1. hexagonal VNbTa₂C₄ [P6̄m2], superlattice with 2/2 periodicity: DFT (PBE) density 10.35 g/cm³, mean nearest-neighbour distance 2.227 Å, unit-cell parameter a 3.015 Å, cell parameter along the c axis 22.57 Å, mean interatomic distance between niobium and its 6 nearest neighbouring atoms 2.266 Å, mean interatomic distance between vanadium and its 6 nearest neighbouring atoms 2.170 Å
2. trigonal Sn₂MgBr₆ [P3̄1m]: DFT-LDA hole eff. mass (directional harmonic avg.) 0.453 m_e
3. hexagonal ordered MnSb₀.₅As₀.₅ [P6̄m2], superlattice with 1/1 periodicity: MACE-MPA-0 (machine-learned potential) formation enthalpy -0.16 eV atom⁻¹
4. trigonal Al₂LiNaS₄ [P3m1], superlattice with 1/1 periodicity: SevenNet-l3i5 (machine-learned potential) V/N 22.3 Å³/atom
5. hexagonal MoB₂ [P6₃/mmc]: PET-MAD-S 1.6 (machine-learned potential) formation enthalpy -0.46 eV atom⁻¹ [observed: MoB2 (hexagonal, P6/mmm): formation enthalpy = -96.2 kJ/mol (298 K)]
6. Zn2TeSe [P3m1]: PBE+D3 hole eff. mass (directional harmonic avg.) 0.213 m_e
7. TaNbAsP [Pm], 2 + 2 superlattice: DFT (PBE) mean interatomic distance between niobium and its 6 nearest neighbouring atoms 2.588 Å, mean interatomic distance between tantalum and its 6 nearest neighbouring atoms 2.588 Å
8. rutile TiO₂ [P4₂/mnm]: rigid-ion Morse (force field) V/N 10.5 Å³/atom [observed: volume = 10.38 Å³/atom (diffraction)]
9. Bi₂Se₃, 2D sheet, two monolayers in the same orientation, selenium above selenium: PBE+D3(BJ) theoretical E_gap 0.66 eV
10. BiSbSe₂Te, 2D sheet, parallel-stacked bilayer, Se on top of Sb: DFT-LDA (remark: doubtful: it includes the strain energy of another functional's geometry) binding energy per unit area between the two layers 0.218 J m⁻²
11. WSeTe, sheet: DFT-LDA (remark: doubtful) electron affinity 3.39 eV
12. Cs2TlInCl6 [Fm-3m], 1 + 1 superlattice: DFT (PBE) density 3.713 g/cm³, mean nearest-neighbour distance 2.894 Å, unit-cell parameter a 11.26 Å, mean interatomic distance between thallium and its 6 nearest neighbouring atoms 3.074 Å, mean interatomic distance between indium and its 6 nearest neighbouring atoms 2.555 Å
13. rhombohedral Al₂In₂PAs₃ [R3m]: PET-MAD-S 1.6 (machine-learned potential) V/N 24.9 Å³/atom
14. WS₂, 2D sheet: DFT-LDA electron affinity 3.95 eV
15. hexagonal WSiC₂ [P6₃mc]: DFT-LDA DOS near EF (about ±0.4 eV) 0.453 states/eV per atom
16. rhombohedral PtFeNi₆ [R3̄m], superlattice with 2/2 periodicity: PET-OMat-S (machine-learned potential) incompressibility 194 GPa